| formula | space group | system | method | remark | result | measured |
|---|---|---|---|---|---|---|
| GeO2 | C222_1 | - | DFT (PBE) | - | average volume per atom 16.8 A^3/atom | GeO2 (P42/mnm): volume = 9.23 Å³/atom (diffraction) |
| Ru2FePb | Fm-3m | - | DFT (PBEsol) | - | average volume per atom 15.2 A^3/atom | - |
| Mn2SnMoO7 | Cm | - | MACE-MPA-0 (machine-learned potential) | doubtful: it relaxed to a cell whose proportions differ from the given one's by over 8% | average volume per atom 14.9 A^3/atom | - |
| InScN2 | C2/m | - | PET-OMat-S (machine-learned potential) | - | average volume per atom 12.3 A^3/atom | - |
| La2ScFeO6 | P4/mmm | at a pressure of 6 GPa | DFT (PBE) | - | average volume per atom 12.1 A^3/atom | - |
| Zr3Ti3C4 | P3m1 | - | DFT (LDA) | doubtful: it includes the strain energy of another functional's geometry | formation energy per atom -0.75 eV atom⁻¹ | - |
| TaNbO4 | P21/c | - | TPSS | doubtful: it includes the strain energy of another functional's geometry | formation energy per atom -2.49 eV atom⁻¹ | - |
| MnFeNi2 | Pmmm | strained +2.4% in shear between [010] and [001] | PET-OMat-S (machine-learned potential) | not the ground state; doubtful: it relaxed to a cell whose proportions differ from the given one's by over 8% | strain energy Es 2.227 meV/atom; τ 2.512 GPa | - |